At the MS-PBEl level, the (001) face of Cr1 O4 U1 [P2₁/c, #14] (10.7 Å thin film) shows a theoretical electronic band gap of 0.58 eV.
At the HISS level, the (100) surface of UPS [P4/nmm] (3.7 Å film) shows a theoretical electronic band gap of 0.00 eV. As measured, bulk UPS (P4/nmm) has a band gap of 0 eV (a metal, no gap).
According to DFT-LDA, Ir3 Ti1 [P6₃/mmc, #194] has a theoretical electronic band gap of 0.00 eV.
At the HSE06+D3 level, a two-dimensional structure of Hf1 S3 Se3 Sn2 [R3, #146] (1 ML) shows a theoretical electronic band gap of 1.23 eV.